{"formula": "ordered AlZrSe₁.₅S₁.₅", "sg": "Pm", "case": "fixed Sc₂Zr₂Se₃S₃ cell", "xc": "PBEsol", "density of states N(E) averaged over approximately EF ± 0.2 eV [states/eV per atom]": 0.394, "G_Hill [GPa]": 27.62, "Young's modulus (Voigt–Reuss–Hill average) [GPa]": 61.20, "Voigt-Reuss-Hill Poisson ratio ν_VRH": 0.108, "isotropic aggregate VP [km s⁻¹]": 3.834, "vt (polycrystal) [km s⁻¹]": 2.542}
{"formula": "UAu2Si2", "sg": "P4/nmm", "xc": "HISS", "remark": "not the ground state", "density of states N(E) averaged over approximately EF ± 0.2 eV [states/eV per atom]": 0.309, "spin polarization near the Fermi level [%]": 26.87, "maximum site-projected spin moment [μB]": 2.131, "experiment": "UAu2Si2 (tetragonal ThCr2Si2 type, I4/mmm): ordered moment = 0.9 μB (single crystal, for U, 2 K, single-crystal neutron diffraction with bulk magnetization)"}